Calculated properties

r2SCAN predicts that a 2D form of In3GaTe4 has a calculated band-gap energy of 1.64 eV.
HSE06 predicts that the monoclinic CdZnSSe (010) surface (space group Pm) (t_film = 14.1 Å) has a calculated band-gap energy of 2.57 eV. Experimentally, Cd0.5Zn0.5S0.5Se0.5 (wurtzite, P63mc) has a band gap of 2.43 eV (film, 300 K, optical transmission).
mBJ gives monoclinic K4CuAgSbBi (space group Cm) a calculated band-gap energy of 1.77 eV.
BEEF-vdW predicts that full-Heusler HfNi2Sn (space group Fm-3m) has a calculated band-gap energy of 0.00 eV. In experiments on it, the band gap is 0 eV (Heusler, a metal, no gap).
MS-B86bl predicts that tetragonal Ga2TeSe4 (space group I4/m) has a calculated band-gap energy of 1.78 eV.
HSE06 gives the tetragonal Hf5Ru4Co (101) surface (space group P4/mmm) (t_film = 9.4 Å) a calculated band-gap energy of 0.00 eV.
HSE06+D3 predicts that a 2D form of monoclinic ZrSe2Cl2 (space group C2/m) (2-layer slab) has a calculated band-gap energy of 2.24 eV.
LDA predicts that the tetragonal RbMgBi (100) surface (space group P4/nmm) (t_film = 4.9 Å) has a calculated band-gap energy of 0.81 eV.
LDA gives the tetragonal Zr2Ge (101) surface (space group I4/mcm) (t_film = 10.4 Å) a calculated band-gap energy of 0.00 eV.
PBEsol gives rhombohedral Ca4PdAu2Ag (space group R-3m) a calculated band-gap energy of 0.00 eV.
HSE06 predicts that the (001) surface of SrN (space group C2/m) (19.9 Å film) has a calculated band-gap energy of 0.00 eV.
r2SCAN predicts that the monoclinic MnSe2O5 (001) surface (space group C2/c) (t_film = 5.1 Å) has a calculated band-gap energy of 2.21 eV.